Calculations on Ba1 F4 Mg1 (R-3m, No. 166) with DFT (PBEsol) (remark: doubtful: the cell is unstable against strain in DFT) yield an elastic modulus C11 of 55.58 GPa, an elastic modulus C12 of 96.70 GPa, an elastic modulus C13 of 62.53 GPa, an elastic modulus C33 of 124.9 GPa and an elastic modulus C44 of 42.91 GPa.

Calculations on CaMgGe (F-43m) (-3% biaxial strain in the (111) plane) with PBE+D3 yield an E_strain of 12.65 meV atom⁻¹ and a mean biaxial stress (tension positive) of -2.742 GPa.

Calculations on F6 Li2 Mn1 (P-31m, No. 162) with DFT (r2SCAN) yield a calculated band gap of 2.98 eV.

Calculations on PbHfO3 (Pbam) with HSE06@PBE yield a calculated band gap of 3.75 eV. As measured, it has a band gap of 3.4 eV (perovskite, optical measurement).

With PBE+D3(BJ), we obtain for S6 Sn1 Ta1 Ti1 (P3m1, No. 156) (+2% biaxial strain in the (0001) plane, other dimensions held) a N(E) within ~0.2 eV of EF of 0.313 states/eV per atom, an E_strain of 8.036 meV atom⁻¹ and a mean biaxial stress (tension positive) of 3.430 GPa.

Calculations on rock-salt MgS (Fm-3m) with PET-MAD-S 1.6+D3(BJ) (machine-learned potential) yield an average volume per atom of 17.3 Å³/atom. Experimentally, MgS (Fm-3m) has a volume of 17.61 Å³/atom (diffraction).

Calculations on Fe1 Mn3 Si4 (R3, No. 146) with MACE-MPA-0 (machine-learned potential) yield an E_form of -0.51 eV per atom.

Calculations on Hf2 N2 Nb1 (R3m, No. 160) with DFT (r2SCAN) yield a N(E) within ~0.2 eV of EF of 0.354 states/eV per atom.